PBEsol predicts that CaScGe2 (space group Amm2) (in the YScGe2 lattice) has an electron-phonon resistivity at 300 K of 35.4 μΩ cm.
r²SCAN gives tungsten tetraboride (space group P63/mmc) a N(E) within ~0.2 eV of E_F of 0.098 states/eV per atom.
LDA predicts that ordered Hf0.75Zr0.25GeSb (space group I4mm) has a N(E) within ~0.4 eV of E_F of 0.331 states/eV per atom.
r²SCAN gives Ti2WNi (space group P4/mmm) a N(E) within ~0.2 eV of E_F of 0.863 states/eV per atom and an average v_F of 3.514 10⁵ m/s.
evGW0@r2SCAN predicts that ZnWO4 (space group P2/c) has a theoretical minimum direct energy gap of 4.975 eV.
PET-OMAD-S+D3(BJ) (machine-learned potential) predicts that HfZr2S2Se4 (space group P3m1) ((0001) in-plane biaxial strain of +0.75%) (remark: without LO-TO splitting) has a maximum zone-center phonon frequency (no LO-TO splitting) of 324 cm⁻¹.
WC gives RuAu3 (space group P-6m2) a theoretical bandgap energy of 0.00 eV.
r²SCAN predicts that MgTiF6 (space group C2/m) has a formation enthalpy of -3.76 eV per atom.
r²SCAN predicts that ordered LiHgP0.5Sb0.5 (space group R3m) has a lowest zone-center optical phonon frequency (negative if imaginary) of 27.13 cm⁻¹.
r²SCAN predicts that zinc blende magnesium telluride (ε_biax = -3% in the (111) plane, all other strains zero) has a theoretical bandgap energy of 3.04 eV. As measured, unstrained MgTe (F-43m) has a band gap of 3.6 eV.
PET-OMat-S (machine-learned potential) gives ordered Mg0.375Zn0.625S0.625Te0.375 (space group P3m1) a Hill shear modulus of 20.49 GPa, a Hill-averaged Young's modulus of 54.09 GPa, an elastic stiffness constant C11 of 78.73 GPa, an elastic stiffness constant C12 of 36.54 GPa, an elastic stiffness constant C13 of 31.19 GPa and an elastic stiffness constant C33 of 95.16 GPa.
PET-OMat-S+D3(BJ) (machine-learned potential) predicts that Ga2AlTe3 (space group C2/m) has a bulk modulus B of 24 GPa.